First-principles data

formula & space group & system & method & remark & result & expt. \\
\hline
cubic Mo$_6$PtAl & Pm$\bar{3}$, cubic & +2.25% uniaxial strain along [111] & PW91 & - & density of states within about 0.2 eV of the Fermi level 0.557 states/eV per atom & - \\
monoclinic ordered Ta$_{0.5}$Nb$_{0.5}$Mo & C2/m, monoclinic & - & r²SCAN & doubtful: it includes the strain energy of another functional's geometry & formation energy -0.07 eV/atom & - \\
monoclinic In$_3$Cu$_5$O$_4$ & Cm, monoclinic & -3% biaxial strain in the (010) plane & GGA-PBEsol & - & longest distance from O to its first shell of neighbours 1.868 Å; strain normal to the (010) plane 4.459 % & - \\
NiCO3 & R-3c & -0.5% biaxial strain in the (0001) plane & r²SCAN & - & largest spin moment on one atom 1.679 μB; energy relative to the unstrained cell 0.567 meV/atom; mean in-plane stress, positive in tension -1.694 GPa & NiCO3 (R-3c): ordered moment 1.9 μB (for Ni, at 4.5 K, by neutron diffraction, on a powder) \\
hexagonal silica & P6$_2$22, hexagonal & - & GGA-PBEsol & - & energy relative to the P3221 structure 5.44 meV/atom & - \\
WMo & R-3m & - & PBE+rVV10L & doubtful: it includes the strain energy of another functional's geometry & energy relative to the P4/mmm structure 403.1 meV/atom & - \\
Sc6GaTe2 & P-62m & - & SevenNet-l3i5 (machine-learned potential) & - & lowest optical phonon at the zone centre (negative if imaginary) 60.29 cm⁻¹ & - \\
Pb4SnTe5 & C2/m & +0.5% biaxial strain in the (100) plane & GGA-PBEsol & - & longest distance from Sn to its first shell of neighbours 3.165 Å; strain normal to the (100) plane -0.445 % & - \\
YTaO4 & P-4m2 & - & HSE & - & calculated smallest direct gap 4.288 eV & YTaO4 (C2/c): optical gap 5.0 eV (single crystal, absorption edge from Tauc plots of polarized transmittance) \\
In2GaSbAs2 & Cm & - & GGA-PBEsol & - & volume 28.3 Å³/atom & - \\
Mo4SSe7 & P3m1 & - & HSE06@PBE & - & calculated band gap 1.03 eV & - \\
monoclinic In$_2$GaAl$_3$P$_6$ & Cm, monoclinic & +1% uniaxial strain along [010] & GGA-PBEsol & - & energy relative to the unstrained cell 0.725 meV/atom; uniaxial stress, positive in tension 1.080 GPa & - \\
NiCu4 & R-3m & - & GGA-PBEsol & - & volume 11.0 Å³/atom & - \\
tetragonal Ba$_2$TaSnO$_6$ & P4/mmm, tetragonal & +3.6% biaxial strain in the (001) plane & SevenNet-l3i5 (machine-learned potential) & - & energy relative to the unstrained cell 30.76 meV/atom; mean in-plane stress, positive in tension 8.658 GPa & - \\
trigonal In$_4$Te$_2$SeS & P3m1, trigonal & -0.75% biaxial strain in the (0001) plane & PBE+D3(BJ) & - & lattice constant a 4.101 Å; lattice constant c 16.92 Å; density 5.562 g/cm³; mean distance to the nearest neighbour 2.712 Å; shortest distance from Se to its first shell of neighbours 2.671 Å; longest distance from Se to its first shell of neighbours 2.671 Å & - \\
B2 cobalt aluminide & Pm$\bar{3}$m, cubic & - & GGA-PBEsol & doubtful & bulk modulus 194 GPa & bulk modulus 162 GPa (CsCl type) \\